First-principles data

| crystal | symmetry | case | method | remark | longitudinal speed of sound in a polycrystal [km/s] | transverse speed of sound in a polycrystal [km/s] | elastic Debye temperature [K] | observed |
|---|---|---|---|---|---|---|---|---|
| ThRu2 | Fd-3m | - | MACE-MPA-0 (machine-learned potential) | - | 3.902 | 0.998 | 127.3 | - |
| ZrGe | Fm-3m | - | SevenNet-0 (machine-learned potential) | - | 4.743 | 2.129 | 259.7 | - |
| Rb2PtH6 | Fm-3m | on the lattice of Cs2PtH6 | PBEsol | doubtful | 2.182 | 1.290 | 158.8 | - |
| InCd3 | Pm-3m | at the lattice parameters of NbCd3 | PET-OMat-S (machine-learned potential) | - | 3.427 | 1.083 | 135.1 | - |
| gray tin (tin) | - | at a pressure of 3 GPa | GFN1-xTB (tight binding) | - | 3.881 | 1.557 | 163.9 | Sn (I41/amd) at ambient pressure: longitudinal speed of sound = 3220 m/s (from measured elastic properties), transverse speed of sound = 1.7 km/s (isotropic); Sn (gray, Fd-3m) at ambient pressure: Debye temperature = 210 K (calorimetric, low-temperature limit) |
| silver iodide (AgI) | Fm-3m | - | PET-OMAD-S (machine-learned potential) | - | 2.851 | 1.305 | 146.3 | AgI (B3, F-43m): longitudinal speed of sound = 2.28 km/s (polycrystal), transverse speed of sound = 0.86 km/s (polycrystal); AgI (zincblende, F-43m): Debye temperature = 134 K |
| RbGeBr3 | Pm-3m | at 2 GPa | LDA | doubtful | 3.700 | 1.975 | 214.4 | - |
| palladium ditelluride (PdTe2) | Pa-3 | - | rVV10 | - | 3.602 | 1.704 | 193.1 | PdTe2 (trigonal CdI2 type, P-3m1): Debye temperature = 202 K (single crystal, calorimetric, thermal relaxation calorimetry) |
| γ′-TiCo3 | - | - | PET-OMat-S (machine-learned potential) | - | 5.882 | 3.115 | 460.5 | - |
| CsCuCl3 | Pm-3m | - | PET-OMat-S (machine-learned potential) | - | 3.862 | 2.124 | 242.2 | CsCuCl3 (hexagonal perovskite, high-temperature phase, P63/mmc): transverse speed of sound = 440 m/s (434 K, soft c44 mode, long-wavelength limit, just above Jahn-Teller transition, approximate, inelastic neutron scattering) |
| coloradoite (mercury telluride) | - | - | PBEsol | doubtful | 2.764 | 1.316 | 135.3 | longitudinal speed of sound = 2.76 km/s (298 K), Debye temperature = 142 K (sphalerite, 0 K) |
| 2H-SiGe | - | - | LDA | - | 6.444 | 3.910 | 469.5 | - |
| CuAu3 | Pm-3m | - | PET-OMat-S (machine-learned potential) | - | 3.207 | 1.194 | 158.6 | - |
| rock-salt NbC | Fm-3m | - | PET-OMat-S (machine-learned potential) | - | 7.962 | 4.434 | 652.6 | Debye temperature = 637 K (NaCl type, 298 K, diffraction, X-ray Debye-Waller factors) |
| Mg7Mn | Fm-3m | - | MACE-MPA-0 (machine-learned potential) | not the ground state | 5.653 | 3.004 | 359.6 | - |
| Al4P3As | Amm2 | - | PBEsol | - | 7.228 | 4.033 | 484.1 | - |